Calculated properties

Crystal; Space group; Case; Method; Remark; Result; observed
Gd4PdGa12; Im-3m, No. 229; Si_Ga (9-fold site), site fraction 1/24; BEEF-vdW; doubtful: it includes the strain energy of another functional's geometry; substitution energy 0.27 eV; -
CuBiO3; Pnma; (100) surface, 9.9 Å film; vdW-DF-cx; -; density of states within about 0.2 eV of the Fermi level 0.482 states/eV per atom; -
Co3CuAl2; P4mm, No. 99; V_Al (q = 0) (next to 4 Al, 6 Co and 4 Cu), 24-atom supercell; r2SCAN meta-GGA; doubtful; net spin moment of the cell 15.67 μB; -
La5As4Bi; R-3m, No. 166; V_La (q = 0) (site 2 of 3), 40-atom supercell; DFT-LDA; -; density of states within about 0.4 eV of the Fermi level 0.384 states/eV per atom; -
In2GaAl5N8; Cm, No. 8; V_N (q = 0) (site 6 of 8), 32-atom host supercell, chemical potentials taken from the elemental phases; SevenNet-0 (machine-learned potential); -; defect formation energy 4.93 eV; -
scheelite-type BaWO4; -; -; HSE06 hybrid DFT; -; "theoretical widest gap near the Fermi level 6.339 eV; theoretical gap between filled and empty levels 6.339 eV"; -
Cd2HgS3; P3m1, No. 156; (11-20) surface, thickness t = 6.2 Å; PBE0@PBE; -; theoretical band gap 2.99 eV; -
CoNi3; R-3m; (10-10) surface, 4.2 Å film; r2SCAN meta-GGA; -; net moment 1.07 μB per atom; -
HfZrV2S8; C2/m, No. 12; -; HSE06+D3(BJ); -; largest spin moment on one atom 1.073 μB; -
Nb4VSi3; C2/c, No. 15; v_V (q = 0), 32-atom supercell; r2SCAN meta-GGA; -; "mean outward shift of the defect site's first shell of neighbours -0.058 Å; largest shift of a host atom 0.085 Å"; -
Mg2ScBiO6; R3, No. 146; Sn_Bi, site fraction 1/4; r2SCAN meta-GGA; -; "net spin moment of the cell 1 μB; largest spin moment on one atom 0.151 μB"; -
HfTaSe2Te2; P2/m, No. 10; -; r2SCAN meta-GGA; -; density of states within about 0.4 eV of the Fermi level 0.401 states/eV per atom; -
Sn2S3Te; C2/m, No. 12; sheet, 1-layer slab; r²SCAN+D3(BJ)-ATM+SOC; doubtful: it includes the strain energy of another functional's geometry; energy of formation -0.38 eV per atom; -
Co3Ag; Pmmn, No. 59; -; DFT (PBEsol); -; "longitudinal speed of sound in a polycrystal 5.180 km/s; transverse speed of sound in a polycrystal 2.522 km/s; elastic Debye temperature 367.9 K"; -
TaWS3Te; Cm, No. 8; sheet, 1-layer slab; mBEEF; doubtful: it includes the strain energy of another functional's geometry; energy of formation -0.69 eV per atom; -
Sr2V2O7; C2/m, No. 12; -; HISS+SOC; -; theoretical band gap 5.73 eV; Sr2V2O7 (P-1): band gap 2.97 eV (powder, UV-visible absorption edge)